Simulation summary

Within DFT (r2SCAN), tetragonal Ir1 Ru1 Y2 (P4/mmm) is found to have a calculated band gap of 0.0 eV.

Within DFT (r2SCAN), the (110) face of cubic Ir1 Sm4 Tl1 (F-43m) is found to have an E_surf of 1.1 J m⁻².

A dilute Cu solute in ZrNbC2 (Fd-3m) was studied in DFT (r2SCAN), where its ΔH_sol(Cu) equals 2.72 eV, its enthalpy of dissolution per Cu atom at saturation equals 2.72 eV, its volume change per Cu solute atom equals 9.2 Å³ and its heat of solution at saturation minus that from the element equals 0.00 eV.

Within DFT (r2SCAN), CuAl (P2/m) is found to have a volume of 13 Å³ per atom. In experiments on CuAl (C2/m), the volume is 14.03 Å³/atom (diffraction).